Calculations on MgP2 (I4122) with r2SCAN yield a volume of 21.5 Å³ per atom.

With PBEsol+DMFT, we obtain for A15 Nb3Al a largest lasting moment of a d shell in the paramagnet of 0.194 μB, a largest instantaneous moment of a d shell of 1.745 μB and a mass enhancement of the quasiparticles of 1.140.

Calculations on Ga2SSe2 (I4_1md, no. 109) with r2SCAN yield a volume of 27.6 Å³ per atom.

With r2SCAN, we obtain for LaCeCu2Si2 (P-3m1, no. 164) (1:1 superlattice) (remark: doubtful: it includes the strain energy of another functional's geometry) a formation energy of -0.63 eV per atom.

With mBEEF, we obtain for Sc4Ir2CoNi (R-3m) (1 + 1 superlattice) a density of states within about 0.4 eV of the Fermi level of 0.515 states/eV per atom.

With PBEsol, we obtain for Mn2B (I4/mcm, no. 140) a lattice constant a of 5.011 Å, a lattice constant c of 4.063 Å, a density of 7.858 g/cm³, a mean distance to the nearest neighbour of 2.105 Å and a mean distance from B to its 10 nearest neighbours of 2.120 Å. Measurements on it find a = 5.148, c = 4.208 Å (CuAl2 type, X-ray diffraction) and a density of 7.2 g/cm³ (CuAl2 type, directly measured, not X-ray, direct density measurement).

With r2SCAN, we obtain for zinc-blende ZnSe (F-43m) a volume of 22.6 Å³ per atom. As measured, it has a volume of 22.76 Å³/atom (diffraction).

With HSE06, we obtain for Ba2Co3Rh3Pb4 (P6/mmm, no. 191) (2:2 superlattice) a density of states within about 0.4 eV of the Fermi level of 0.412 states/eV per atom, a spin polarisation near the Fermi level of -0.91 % and a largest spin moment on one atom of 2.099 μB.